DFT results

crystal, symmetry, functional, enthalpy of formation [eV/atom], measured
Bi6Cu2ThO8Br8, I4/mmm, HSE06+D3, -1.38, -
L12 ZrAl3, Pm-3m, DFT (r2SCAN), -0.50, "ZrAl3 (D023 tetragonal (tI16), I4/mmm): formation enthalpy = -0.5348 eV/atom (298 K, solution calorimetry in liquid Al)"
La2PtGe, P21/m, DFT (r2SCAN), -1.09, -
chalcopyrite magnesium silicon phosphide, "I-42d, #122", hybrid DFT (HSE06), -0.50, -
InGa3Te4, "P3m1, #156", r2SCAN+rVV10, -0.40, -
NiTe2O5, Pbcn, r2SCAN+U, -1.19, -
4H-SiC, P63mc, r2SCAN+rVV10, -0.32, formation enthalpy = -66.6 kJ/mol (4H)
Sr2RhSn, "Amm2, #38", DFT (r2SCAN), -0.52, -
Zn2SiS4, "C222_1, #20", HSEsol, -0.82, -
LiMgMnV6O12, "Imma, #74", hybrid DFT (HSE06), -2.67, -
HgBeO2, "I-42d, #122", r2SCAN+rVV10, -1.60, -
W15Ge, "Pm-3m, #221", DFT (r2SCAN), 0.09, -